{"compound": "NaLiMgS2", "space_group": "P3m1", "method": "a model fitted to full electron-phonon transport (PBEsol, on bands fitted to HSE06's, with spin-orbit coupling)", "maximum p-type power factor (direction-averaged, from a model fitted to full matrix elements) [μW/(cm K²)]": 2.4}
{"compound": "(1 0 3) orthorhombic Sc₃AlSi₂ surface", "space_group": "#63", "method": "DFT-r2SCAN", "surface energy per unit area [J m-2]": 1.37}
{"compound": "Hf3Co4Zn", "space_group": "R-3m", "method": "DFT-r2SCAN", "mean atomic volume [Å³/atom]": 14.6}
{"compound": "orthorhombic La₃GaGe₃", "space_group": "#44", "method": "DFT-r2SCAN", "ΔEf [eV/atom]": -0.88}
{"compound": "TaSbO5", "space_group": "C2/c", "method": "r2SCAN+rVV10", "ΔEf [eV/atom]": -2.31}
{"compound": "tetragonal La₅IrSe₄", "space_group": "#87", "method": "Meep, on r2SCAN", "wire grid polarizer contrast ratio at 365 nm [dB]": 15.0, "wire grid polarizer transmission (365 nm) [%]": 73}
{"compound": "monoclinic V₆O₁₃", "space_group": "#12", "method": "DFT-r2SCAN", "mean atomic volume [Å³/atom]": 11.4, "experiment": "volume = 11.49 Å³/atom (diffraction)"}
{"compound": "β-TaON", "space_group": "#14", "method": "an optimally tuned hybrid (PBE-based, with a spin-orbit correction)", "calculated Eg^dir − Eg (optimally tuned hybrid) [eV]": 0.21}
{"compound": "orthorhombic Ba₃Al₂Sb₄", "space_group": "#62", "system": "gap: own, wavelength: 589, thickness: 500", "method": "r2SCAN with independent particles and HSEsol's gap, where absorption reaches 1 per μm", "remark": "by direct transitions alone, 0.29 eV above the indirect gap", "absorption onset (α = 1 μm⁻¹) [eV]": 1.30}
{"compound": "BiCuPdSe3", "space_group": "P212121", "method": "DFT-r2SCAN", "total magnetic moment per atom [μB/atom]": 0.00}
{"compound": "hexagonal KZnAs", "space_group": "#187", "method": "r2SCAN+rVV10", "total magnetic moment per atom [μB/atom]": 0.00}
{"compound": "Ca3NiMnO6", "space_group": "R-3c", "method": "DFT-r2SCAN", "total magnetic moment per atom [μB/atom]": 0.00}
{"compound": "orthorhombic ScHf₂Sb", "space_group": "#63", "method": "DFT-r2SCAN", "maximum zone-center phonon frequency without the nonanalytic correction [cm^-1]": 208, "lowest optic-mode frequency ω_opt,min [cm^-1]": 71, "in-phase vibration frequency of Sc and its periodic replicas [cm^-1]": 177.9}
{"compound": "triclinic AuTaO₄", "space_group": "#2", "method": "Boltzmann equation in r2SCAN+U", "proportion of κ_lat due to intermode phonon tunnelling at 300 K (Boltzmann transport, r²SCAN+U) [%]": 0.99, "lattice thermal conductivity anisotropy κ_max/κ_min at 300 K (r2SCAN+U, BTE)": 3.30, "lattice thermal conductivity along the least conductive direction at 300 K (BTE, r2SCAN+U) [W m⁻¹ K⁻¹]": 6.54, "mean phonon Γ/ω at 300 K (r2SCAN+U BTE) [%]": 1.00, "κl,avg (300 K, phonon BTE, r2SCAN+U) [W m⁻¹ K⁻¹]": 15.65, "r2SCAN+U direction-averaged lattice thermal conductivity κL for 20 nm grains at 300 K [W m⁻¹ K⁻¹]": 4.01}
{"compound": "cubic TiSb₁₂O₂₀", "space_group": "#197", "method": "r2SCANh", "calculated band-gap energy [eV]": 3.42}
{"compound": "ZrNbB2", "space_group": "Amm2", "method": "DFT-r2SCAN", "net transport spin polarization along the majority-spin direction [%]": 0.00, "lowest plasma frequency ωp along any direction [eV]": 3.25, "highest Drude plasma frequency along any direction [eV]": 6.41, "resistivity–mean free path product [10⁻¹⁶ Ω m²]": 13.0, "product of bulk resistivity and mean free path along the most favourable axis [10⁻¹⁶ Ω m²]": 7.0, "product of bulk resistivity and mean free path along the least favourable axis [10⁻¹⁶ Ω m²]": 24.1}